Simulation summary

Ga1 In1 O6 Sc2 (space group R3), (0001) biaxial strain, ε = +1% by DFT-PBE → volume 12 A^3/atom
h-BN, (0001) biaxial strain, ε = +1% by GFN1-xTB (tight binding) (remark: without LO-TO splitting) → ω_max(Γ) 1196 cm-1 [observed: unstrained BN (hexagonal, AA' stacking, P63/mmc): highest zone-centre phonon 1366 cm⁻¹ (Raman spectroscopy)]
Fe1 Ni3 Si2 (space group P-3m1) by DFT-PBE → cell parameter a 3.895 Å, cell length c 5.004 Å, crystallographic density Dx 7.276 g/cm^3, nearest-neighbor distance averaged over all atoms 2.341 Å, shortest Ni–X distance (X in the first shell) 2.260 Å, longest Ni–neighbour distance in the first coordination sphere 2.636 Å
Cu2ZnHfSe4 (space group I-42m) by DFT-PBEsol → formation enthalpy -0.6 eV per atom
Ga2 Se1 Te1, two-dimensional (2D) nanosheet, biaxial in-plane strain ε = +2% by DFT-HSE06 → calculated direct gap Eg,dir 2.071 eV
wurtzite InN (space group P6_3mc) by DFT-PBEsol → K0 135 GPa [observed: bulk modulus 140 GPa (wurtzite, X-ray)]
Ga2 In2 Se3 Te1 (space group P3m1), (0001) biaxial strain, ε = +1.5% by PBE+D3(BJ) → cell parameter a 4.025 Å, cell length c 16.43 Å, crystallographic density Dx 5.286 g/cm^3, nearest-neighbor distance averaged over all atoms 2.617 Å, shortest Te–X distance (X in the first shell) 2.797 Å, longest Te–neighbour distance in the first coordination sphere 2.797 Å
Cd4Te3Se (space group P-43m) by DFT-PBE (remark: without LO-TO splitting) → ω_max(Γ) 153 cm-1
cubic AlAs, (110) biaxial strain, ε = -1.6% by GLLB-SC → calculated bandgap energy 2.2 eV [observed: unstrained AlAs (cubic, F-43m): band gap 2.16 eV (indirect)]
Hf1 N6 Ti2 Zr3 (space group Cm) by DFT-r2SCAN → volume 11 A^3/atom
Mg1 O2 Sn1 (space group P4mm), 4 GPa by r²SCAN+D3(BJ) → cell parameter a 3.772 Å, cell length c 4.273 Å, crystallographic density Dx 4.780 g/cm^3, nearest-neighbor distance averaged over all atoms 2.022 Å, shortest Mg–X distance (X in the first shell) 1.975 Å, longest Mg–neighbour distance in the first coordination sphere 1.975 Å
Al4 Te3 (space group R-3m) by DFT-PBE → formation enthalpy -0.1 eV per atom